According to N12, TiPdAl [P6₃/mmc] has a D(E) averaged from about 0.4 eV below to about 0.4 eV above E_F of 0.759 states/eV per atom. According to HLE17, a S-for-P substitution (S_P) (site 4 of 5) in In₄Al₄P₅Sb₃ [Pm] (1 of 10 replaced) has a calculated largest E_g near the Fermi energy of 0.346 eV and a calculated energy gap between occupied and unoccupied states of 0.000 eV. At the DFT (PBEsol) level, Sc₄AgCu [P4/mmm] shows a magnetic moment per atom of 0.2 μB/atom. At the hybrid DFT (HSE06) level, a neutral O vacancy (site 3 of 3) in Ti4CO5 [P-1] (30-atom cell) shows a D(E) averaged from about 0.4 eV below to about 0.4 eV above E_F of 0.245 states/eV per atom. At the MS1 level, neutral Ga on the Zr site (Ga_Zr) (8-fold site) in Zr₃Ru₄Ga [P4/mmm] (periodic cell with 32 atoms) shows a D(E) averaged from about 0.4 eV below to about 0.4 eV above E_F of 0.331 states/eV per atom. At the DFT-LDA level, the (100) surface of AuAg4Al [Cmmm] (7.8 Å film) shows a calculated VBM–CBM gap of 0.0 eV. According to TASK, a sheet of MnSnSe₄ [P2/m] (number of layers: 2) has a conduction band minimum below the vacuum level of 5.7 eV. According to rVV10, Sn₃CuO₄ [Amm2] has a calculated VBM–CBM gap of 0.0 eV. According to DFT (PBEsol), AgVF6 [C2/m] has a cell volume per atom of 16 Å³ per atom. At the PET-OMat-S (machine-learned potential) level, Ti₁₂Al₆C₅N [P-31m] shows a polycrystalline transverse sound velocity of 5.228 km s⁻¹ and an elastic Debye temperature θ_D of 713.5 K. At the DFT (r2SCAN) level, a Hf-for-Ti substitution (Hf_Ti) in Ba₂Ti₂O₅ [P4/mmm] (1 of 8 replaced) shows a length of lattice vector a of 3.997 Å, a c-axis length of 8.196 Å, an average bond length at the dopant site (5 nearest neighbors) of 2.053 Å and a relative variation of the volume per atom of 1.552 %. According to DFT (PBEsol), a neutral As-on-Sb antisite in GaAlAsSb [P3m1] (36-atom cell, from the pure elements) has an E_form of -0.7 eV. According to r²SCAN+SOC, a (11-20)-oriented La₂IrAg surface [R-3m] (film thickness 6.3 Å) has a D(E) averaged from about 0.2 eV below to about 0.2 eV above E_F of 0.687 states/eV per atom. According to DFT (r2SCAN), a Hf-for-Nb substitution (Hf_Nb) in gallium niobate [I-4] (1 of 4 replaced) has a total spin moment m_s of the cell of 1 μB and a maximum spin magnetic moment on a single atom of 0.190 μB. At the optB86b-vdW level, a neutral Te monovacancy (V_Te) (6-fold site) in a sheet of Bi₂Sb₂S₃Te₃ (supercell size: 20 atoms, reference: pure elements) (remark: doubtful: it includes the strain energy of another functional's geometry) shows an E_form of 1.3 eV. At the DFT (PBEsol) level, a Cl-for-S substitution (Cl_S) (site 2 of 2) in Sc₆Se₂S₃ [C2/m] (1 of 9 replaced) shows a substitution energy of 1.7 eV. According to DFT (r2SCAN), O substituting for N (site 2 of 2) in Ga7N2P2As3 [P1] (1 in 4) (remark: doubtful: the cells may differ in a second way, such as a distortion that only some of them made, so their differences needn't come from the stated change) has an average bond length at the dopant site (4 nearest neighbors) of 2.276 Å. According to hybrid DFT (HSE06), titania-II [Pbcn] has a length of lattice vector a of 4.532 Å, a b-axis length of 5.488 Å and a c-axis length of 4.878 Å. Measurements on it find a = 4.531, b = 5.501, c = 4.906 Å (powder, on the paper's own axes). According to DFT (PBEsol), a (1 1 0)-oriented In₂NAs surface [Pmc2₁] (film thickness 6.7 Å) has a surface energy per unit area of 0.5 J/m^2. At the hybrid DFT (HSE06) level, AuBi2Sb [R-3m] shows a calculated VBM–CBM gap of 0.0 eV. According to DD-RSH-CAM, neutral S on the Se site (S_Se) (site 1 of 5) in Hf₃Zr₂S₅Se₅ [P3m1] (periodic cell with 45 atoms) has a calculated largest E_g near the Fermi energy of 1.356 eV and a calculated energy gap between occupied and unoccupied states of 1.356 eV. At the DFT (PBEsol) level, a (11-20)-oriented Eu₂PBr surface [R-3m] (film thickness 4.2 Å) shows a maximum spin magnetic moment on a single atom of 6.805 μB. According to DFT (PBEsol), a neutral B monovacancy (V_B) (4-fold site) in YTaCo₄B₄ [P4/mmm] (supercell size: 40 atoms, reference: pure elements) has an E_form of 2.5 eV. At the DFT-LDA level, a Rh-for-Zn substitution (Rh_Zn) in wurtzite zinc(II) oxide [P6₃mc] (1 of 18 replaced) shows a total spin moment m_s of the cell of 3.074 μB and a maximum spin magnetic moment on a single atom of 2.043 μB.